{"compound": "Pt2S2SeTe", "space_group": "P3m1", "system": "bromine dopant on a sulfur site (BrS) (site 2 of 2), 1 in 8", "method": "SevenNet-0 (machine-learned potential)", "remark": "doubtful: it includes the strain energy of another functional's geometry", "substitution energy E_sub [eV]": 0.00}
{"compound": "La2NiSnO6", "space_group": "P21/c", "method": "PBE", "magnetic moment [μB/atom]": 0.20}
{"compound": "In3GaAs4", "space_group": "R3m", "system": "lead dopant on a gallium site (PbGa), 1 in 4", "method": "AM05", "remark": "doubtful: it includes the strain energy of another functional's geometry", "substitution energy E_sub [eV]": 1.08}
{"compound": "cementite-type Pd3P", "method": "PBE", "near-Fermi-level density of states (DOS, window half-width ≈ 0.4 eV) [states/eV per atom]": 0.384}
{"compound": "B1 zirconium(III) nitride (110)", "system": "6.5 Å film", "experiment": "ZrN (Fm-3m): work function 3.9 eV", "method": "PBEsol", "work function [eV]": 3.06}
{"compound": "Li3CrO4 (lithium chromate(V))", "space_group": "Pmn21", "method": "PBEsol", "lattice parameter a [Å]": 6.263, "unit-cell edge length b [Å]": 5.402, "cell parameter along the c axis [Å]": 4.920}
{"compound": "stishovite (SiO2)", "space_group": "P42/mnm", "system": "(110) surface, 14.8 Å film", "experiment": "bulk SiO2 (P42/mnm): optical gap 8.75 eV (single crystal, 290 K, optical absorption threshold)", "method": "HSE06@PBE", "calculated bandgap energy [eV]": 5.90}
{"compound": "CoPt", "space_group": "R-3m", "system": "(11-20) surface, 6.6 Å film", "method": "PBEsol", "magnetic moment [μB/atom]": 1.14}